DFT results

HSE06 gives GeO [Cmc21] (at 2 GPa) a calculated smallest direct gap of 2.978 eV.
r2SCAN predicts that hafnium oxysulfide (HfOS) [P2₁3] has a calculated band gap of 3.3 eV.
PBE predicts that Ge₂C [P3m1] has a volume of 15 Å³/atom.
r2SCAN predicts that rock-salt RbH [Fm-3m] (remark: doubtful: the differences between the cells may be largely numerical noise or rounding) has a mean electron mass of 0.48 m_e.
PBE+D3(BJ) gives tin phosphide (Sn₂P) [I4₁/amd] a lowest optical phonon at the zone centre (negative if imaginary) of 55.77 cm⁻¹.
PBE gives intermetallic CoCu [P6̄m2] (ε_[112̄0] = -0.8%, uniaxial) a density of states within about 0.2 eV of the Fermi level of 0.978 states/eV per atom, a mean Fermi velocity of 3.199 10⁵ m/s, a spin polarisation near the Fermi level of -64.93 % and a largest spin moment on one atom of 1.597 μB.
LAK predicts that PdNi3 [R-3m] (no spin) (remark: doubtful) has a density of states within about 0.4 eV of the Fermi level of 1.936 states/eV per atom.
SCAN predicts that RhAl3 [Pm-3m] has a volume of 14 Å³/atom.
PBE predicts that ScSbO₄ [Cmmm] has a lowest optical phonon at the zone centre (negative if imaginary) of 119.0 cm⁻¹ and a mean electronic relative permittivity of 4.574.
PBEsol predicts that intermetallic FeCoNi₂ [Pmma] (using the FePtNi₂ cell parameters) has a spin polarisation near the Fermi level of -64.83 % and a largest spin moment on one atom of 2.896 μB.
PBE+U gives barium titanium oxide (BaTi₃O₆) [P4/mmm] a net moment of 0.2 μB/atom.
r²SCAN+D4 gives ordered LiIn₀.₇₅Ga₀.₂₅Se₂ [R3m] a calculated band gap of 0.5 eV.
WC gives ordered W₀.₅Mo₀.₅N [Pmm2] a density of states within about 0.2 eV of the Fermi level of 0.503 states/eV per atom and a mean Fermi velocity of 5.693 10⁵ m/s.
AM05 predicts that ordered Zr₀.₅Ti₀.₅WSi₂ [Pm] has a volume of 15 Å³/atom.
SevenNet-0 (machine-learned potential) predicts that intermetallic Ru₂PtCoAl₂ [P4mm] has a bulk modulus of 198 GPa.
PET-OMAD-S (machine-learned potential) gives tantalum niobium oxide (TaNbO₅) [Pmc2₁] (ε_[010] = -0.75%, uniaxial) a volume of 17 Å³/atom.
r2SCAN predicts that copper aluminum selenide (Cu₂AlSe₂) [I4/mmm] (using the Cu₂TlSe₂ cell parameters) has a density of states within about 0.2 eV of the Fermi level of 0.498 states/eV per atom.
PBE gives Tl2SnPbI6 [P4/m] an energy of formation of -0.7 eV/atom.
EAM (force field) predicts that intermetallic MoFe₂Al [I4/mmm] ((001) plane strained biaxially by -4.5%) (remark: doubtful) has an energy relative to the unstrained cell of 27.61 meV/atom and a mean in-plane stress, positive in tension of -6.510 GPa.
r2SCAN gives intermetallic PdCu₃InBi [P6̄m2] (at 8 gigapascals) a change in volume of -6.720 %.
HSE06 predicts that zirconium tetraiodide (ZrI₄) [P2/c] (ε_[100] = +1.2%, uniaxial) has a calculated band gap of 2.6 eV.
LDA predicts that intermetallic Pd₄AuAgSn₄ [Pm] has a volume of 19 Å³/atom.
vdW-DF-cx predicts that tin dioxide (SnO₂) [Cc] has a volume of 20 Å³/atom. Experimentally, SnO2 (P42/mnm) has a volume of 11.92 Å³/atom (diffraction).
PBEsol gives strontium bismuth tantalate (SrBi₂Ta₂O₉) [I4/mmm] ((001) plane strained biaxially by -2%) a hole mass (harmonic mean over directions) of 1.602 m_e, an energy relative to the unstrained cell of 12.44 meV/atom and a mean in-plane stress, positive in tension of -7.401 GPa.